DFT results

compound & symmetry & case & expt. & theory & theoretical minimum vertical band gap [eV] \\
\hline
WSSe & P-3m1 & - & WSSe (alloy, P63/mmc): optical gap 1.77 eV (1 layer, micro-photoluminescence peak) & GW (G0W0@PBE) & 2.174 \\
Na₂TaNbO₆ & R3̄, rhombohedral & - & - & GGA-PBE & 2.299 \\
rock-salt NaBr & - & - & band gap 7.5 eV (NaCl structure) & GW (G0W0@PBE) & 6.835 \\
layered LiCoO₂ & - & (0001) in-plane biaxial strain of +3%, no out-of-plane cell relaxation & - & LDA & 0.790 \\
TiSiC₂ & Cm, monoclinic & - & - & HSEsol & 1.667 \\
PbCdSe₂ & R3m, rhombohedral & 2 GPa & - & HSE06@PBE & 2.131 \\
Sr₂CaMoO₆ & I4/m, tetragonal & - & Sr2CaMoO6 (P21/c): optical gap 2.7 eV (at room temperature, from the onset of optical absorption) & HSE06@PBE & 4.260 \\
Mg₃ZnO₄ & Pmmm, orthorhombic & uniaxially strained by -1% along [100] & - & HSE06@PBE & 5.432 \\